- tellurantimony (antimony(III) telluride), shear strain of +3.6% between the [1$\bar{1}$00] and [11$\bar{2}$0] directions: HISS+SOC (remark: doubtful: the gap is so narrow that the bands may be crossed or inverted) calculated bandgap 0.05 eV; vs lab value: unstrained Sb2Te3 (layered quintuple-layer structure, R-3m): band gap = 0.2 eV (scanning tunneling spectroscopy)
- arsenic dioxide (space group Im$\bar{3}$m): HSE06+D3(BJ) calculated bandgap 0.00 eV
- AlB$_4$N$_5$ (space group Imm2): GFN1-xTB (tight binding) calculated bandgap 2.94 eV
- MnSF (space group P3m1): LDA (VWN) (remark: not the ground state) calculated bandgap 0.00 eV
- Ga$_2$Se$_2$Te (space group R$\bar{3}$m): sX-LDA calculated bandgap 0.00 eV
- HfTa$_2$W$_3$ (space group Amm2): WC calculated bandgap 0.00 eV
- half-Heusler HfPtGe: ωB97X calculated bandgap 5.44 eV
- beta-MoGe2 (space group I4/mmm): WC calculated bandgap 0.00 eV; vs lab value: MoGe2 (phase not stated): band gap = 0 eV (metallic, no gap)